Within PET-OMAD-S (machine-learned potential), Ga3NAsSb in Cm is found to have a frequency of the lowest Γ-point optical mode (negative values denote imaginary frequencies) of 67.88 cm^-1.
RuAl₂ intermetallic in #139 was studied in HSE06 hybrid DFT, where its computed largest spacing between adjacent energy levels near the Fermi level equals 0.478 eV and its computed energy gap between occupied and unoccupied states equals 0.478 eV. Experimentally, RuAl2 (Fddd) has a band gap of 0.3 eV (polycrystal, 95% dense, Arrhenius fit of resistivity above 500 K).
The (101) surface of VSn2 in I4/mcm (10.3 Å film) was studied in MS1 (remark: doubtful: it includes the strain energy of another functional's geometry), where its γ_surf equals 1.11 J m-2.
Within r²SCAN+SOC, the indium telluride In₂Te in #164 is found to have an enthalpy of formation of -0.27 eV per atom. Experimentally, In2Te (phase not stated) has a formation enthalpy of -19 kcal/mol, or -0.275 eV/atom (298 K).
A (101̄0) slab of CaIr₂RhAl₄ intermetallic in #166 (3.6 Å film) was studied in HSE06 hybrid DFT, where its computed bandgap equals 0.00 eV.
Cd at the Co position (Cd_Co) in chromium cobalt gallium oxide Cr₂CoGaO₆ in #146 (1 in 4) was studied in N12, where its total spin moment per cell equals 23 μB and its largest on-site spin moment equals 2.683 μB.
Sb at the Nb position (Sb_Nb) in 2H-niobium diselenide (1 in 8) was studied in HSE06+D3(BJ) (remark: doubtful: the cell isn't fully relaxed), where its electronic density of states near the Fermi level (within about 0.4 eV) equals 0.424 states/eV per atom.
Within DFT (PBEsol), the (100) surface of MoNi2Si2 in P4/mbm (16.8 Å film) is found to have a work function φ of 5.20 eV.
Within HSE06 hybrid DFT, Mg at the Al position (Mg_Al) (site 4 of 6) in GaAl₃N₃P in #8 (1 in 18) (remark: doubtful: it includes the strain energy of another functional's geometry) is found to have a ΔE_sub of 0.70 eV.
Within MACE-MPA-0 (machine-learned potential), a (001) slab of Mg₂GeSi₂O₈ in #12 (15.2 Å film) is found to have a γ_surf of 1.30 J m-2.
A (110) slab of ruthenium palladium phosphide RuPdP in #216 (7.8 Å film) was studied in DFT (PBEsol), where its γ_surf equals 1.83 J m-2.
A (110) slab of PdNiIn₂ intermetallic in #225 (6.8 Å film) was studied in HSE06 hybrid DFT (remark: doubtful: it includes the strain energy of another functional's geometry), where its γ_surf equals 0.97 J m-2.